DFT-PBEsol run on HgMnTe₂ (space group #8) finished: volume = 31.7 Å³ per atom
DFT-PBEsol run on YSc₂Ga₃N₆ (space group #156), under 6 GPa finished: lattice constant a = 3.123 Å, lattice constant c = 14.95 Å, density = 6.209 g/cm³, mean distance to the nearest neighbour = 2.171 Å, shortest distance from Sc to its first shell of neighbours = 2.191 Å, longest distance from Sc to its first shell of neighbours = 2.219 Å
GW (G0W0@LDA) run on rutile SnO2 (space group P42/mnm) finished: computed smallest direct gap = 2.268 eV [observed: band gap 3.59 eV]
DFT-PBEsol run on CoNi₃GeSi₃ (space group #6) finished: density of states within about 0.2 eV of the Fermi level = 0.267 states/eV per atom
DFT-PBEsol run on TaNbC₂ (space group #123) finished: lowest optical phonon at the zone centre (negative if imaginary) = 182.6 cm⁻¹
PW91 run on ScAu₂ (space group #139) finished: lowest optical phonon at the zone centre (negative if imaginary) = 102.9 cm⁻¹
SCAN run on Te (space group #221) finished: density of states within about 0.4 eV of the Fermi level = 0.532 states/eV per atom
SCAN run on RuCoNi₂Si₈ (space group #65) finished: density of states within about 0.4 eV of the Fermi level = 0.243 states/eV per atom
DFT (LDA) run on spinel MgGa₂O₄ finished: computed band gap = 3.50 eV
PET-OMat-S (machine-learned potential) run on Sn₃Si₇ (space group #160), (0001)-plane biaxial strain: -1.6% (remark: without LO-TO splitting) finished: highest zone-center phonon frequency = 468 cm⁻¹
DFT (r2SCAN) run on HfV2H4 (space group I41/a), -0.5% biaxial strain in the (001) plane finished: volume = 8.0 Å³ per atom
DFT-PBE run on Sr2TaSnO6 (space group P4/mmm), at 5 GPa (remark: doubtful: the k-mesh, or the interpolation on it, may be too coarse) finished: volume = 13.6 Å³ per atom